Computed values

Within r²SCAN, FeGa₈Si₇O₂₈ in P1, #1 is found to have a volume of 11.1 Å³ per atom. Within r²SCAN, La₄PtCu₃ in Pmm2, #25 is found to have a volume of 25.2 Å³ per atom. Within r²SCAN, Li₂CuF₄ in Pc, #7 is found to have a volume of 10.1 Å³ per atom. Within r²SCAN, Ti₄NH in P-3m1, #164 is found to have a volume of 12.2 Å³ per atom. Within r²SCAN+rVV10, CdIn₄P₄S in R3m, #160 is found to have a volume of 25.4 Å³ per atom. Li₂NiOF₂ in P4/nmm, #129 was studied in r²SCAN+rVV10, where its volume equals 8.4 Å³ per atom. Within r²SCAN, La₃₆W₅SbO₇₂ in P-1, #2 is found to have a volume of 16.1 Å³ per atom. Magnéli phase V₆O₁₁ was studied in r²SCAN+rVV10, where its volume equals 9.9 Å³ per atom. As measured, it has a volume of 10.00 Å³/atom (diffraction). YB in R-3m, #166 was studied in r²SCAN+D4, where its volume equals 17.1 Å³ per atom. Within r²SCAN+rVV10, La₆BiS₄ in Cmcm, #63 (NM calculation) is found to have a volume of 28.3 Å³ per atom. Na₂NiVF₇ in Imma, #74 was studied in HSE06, where its volume equals 12.7 Å³ per atom. Within r²SCAN, CuMgV₂O₇ in Cc, #9 is found to have a volume of 13.4 Å³ per atom. Within r²SCAN, IrGa3 in P63/mmc is found to have a volume of 15.9 Å³ per atom. Sc₃Rh₂In₃ in P-62m, #189 was studied in r²SCAN, where its volume equals 19.7 Å³ per atom. PbTi₃O₇ in P2₁/m, #11 was studied in r²SCAN+rVV10, where its volume equals 12.1 Å³ per atom. Within r²SCAN, Ti₂Nb₂GaC₃ in P6₃/mmc, #194 is found to have a volume of 12.4 Å³ per atom. CaMg₇Zn₁₆As₁₆ in C2/m, #12 was studied in B3LYP, where its volume equals 20.4 Å³ per atom. Within r²SCAN, palladium monotelluride in P4₂/m, #84 is found to have a volume of 24.5 Å³ per atom. Measurements on PdTe (P63/mmc) find a volume of 21.17 Å³/atom (diffraction). Within r²SCAN, PdAuIn₂ in Fm-3m, #225 is found to have a volume of 18.7 Å³ per atom. Within r²SCAN, calcium indate in Fd-3m, #227 is found to have a volume of 14.3 Å³ per atom. ZrSn₂ in Fddd, #70 was studied in r²SCAN+rVV10, where its volume equals 22.5 Å³ per atom. Within r²SCAN+rVV10, Ga3Se4 in P-43m is found to have a volume of 25.3 Å³ per atom. Within r²SCAN, MgCdO₂ in R-3m, #166 is found to have a volume of 11.2 Å³ per atom. La₂InTe in Cmcm, #63 was studied in r²SCAN, where its volume equals 33.9 Å³ per atom. Within r²SCAN+rVV10, thallium(I) sulfide in P31m, #157 is found to have a volume of 28.9 Å³ per atom. Experiment gives Tl2S (R3) a volume of 28.91 Å³/atom (diffraction). Within r²SCAN+rVV10, Y₃AlO₆ in R-3, #148 is found to have a volume of 12.9 Å³ per atom. Within r²SCAN, Tb2GaSe in Cmcm is found to have a volume of 24.0 Å³ per atom. Within r²SCAN+rVV10, Hg₃ZnSe₄ in I-42m, #121 is found to have a volume of 27.2 Å³ per atom. Within PBEsol, HfNi₄Pd in F-43m, #216 is found to have a volume of 12.4 Å³ per atom. Be₂SeS in P-4m2, #115 was studied in r²SCAN, where its volume equals 15.8 Å³ per atom. orthorhombic SiP2 in Pbam was studied in r²SCAN+rVV10, where its volume equals 20.7 Å³ per atom. Measurements on SiP2 (Pa-3) find a volume of 15.28 Å³/atom (diffraction). Within LDA, Ir₂B in P6₃/mmc, #194 is found to have a volume of 11.5 Å³ per atom.